[r2SCAN meta-GGA] YSiB (space group P-6m2, #187): volume = 15.1 Å³ per atom
[r2SCAN+rVV10] CdZn(OH)4 (space group P-3m1, #164): volume = 8.8 Å³ per atom
[r2SCAN meta-GGA] AgReO4 (space group P3121, #152): volume = 16.9 Å³ per atom; vs expt.: AgReO4 (I41/a): volume 14.18 Å³/atom (297 K, diffraction)
[r2SCAN+rVV10] TlInCl2 (space group Amm2, #38): volume = 28.9 Å³ per atom
[r2SCAN+rVV10] LiCaAs (space group Pnma): volume = 20.2 Å³ per atom
[r2SCAN+rVV10] NaHgVO4 (space group Cmcm, #63): volume = 13.8 Å³ per atom
[r2SCAN+rVV10] PbCdO3 (space group Pm-3m, #221): volume = 14.4 Å³ per atom
[r2SCAN meta-GGA] LiTl2 (space group I4/mmm): volume = 24.2 Å³ per atom
[r2SCAN meta-GGA] K3ReH6 (space group Fm-3m, #225): volume = 15.6 Å³ per atom
[r2SCAN+rVV10] CsRbPtC2 (space group P3m1, #156): volume = 27.2 Å³ per atom
[r2SCAN meta-GGA] ThZnGa (space group P-6m2, #187): volume = 22.2 Å³ per atom
[r2SCAN meta-GGA] LiMgPdSi (space group F-43m): volume = 14.2 Å³ per atom
[r2SCAN+rVV10] Tl4V2O7 (space group P63mc, #186): volume = 21.4 Å³ per atom; vs expt.: Tl4V2O7 (P-3m1): volume 18.17 Å³/atom (293 K, diffraction)
[r2SCAN meta-GGA] LiMgIn2 (space group Pmm2, #25): volume = 21.4 Å³ per atom
[r2SCAN+rVV10] CsNaCuI3 (space group Cmcm, #63): volume = 35.9 Å³ per atom
[r2SCAN+rVV10] Na2VO2N (space group C2/c, #15): volume = 13.1 Å³ per atom
[r2SCAN meta-GGA] Na4GaGe (space group P4/nmm, #129): volume = 29.8 Å³ per atom
[r2SCAN meta-GGA] Li3Sc(BO3)2 (space group P-3, #147): volume = 9.5 Å³ per atom; vs expt.: Li3Sc(BO3)2 (P21/c): volume 9.69 Å³/atom (293 K, diffraction)
[r2SCAN+rVV10] LuTe5 (space group P4/nmm, #129): volume = 30.6 Å³ per atom
[DFT (PBEsol)] Li2CaPd2 (space group I4/mmm, #139): volume = 18.1 Å³ per atom
[r2SCAN meta-GGA] AlTi4N5 (space group I4/mmm): volume = 9.3 Å³ per atom
[optB86b-vdW] SrCaN (space group R3m): volume = 25.9 Å³ per atom
[r2SCAN+rVV10] wurtz-kesterite Cu2ZnSiSe4: volume = 20.9 Å³ per atom
[HSE06 hybrid DFT] SrAcAlGeO6 (space group F-43m, #216): volume = 11.2 Å³ per atom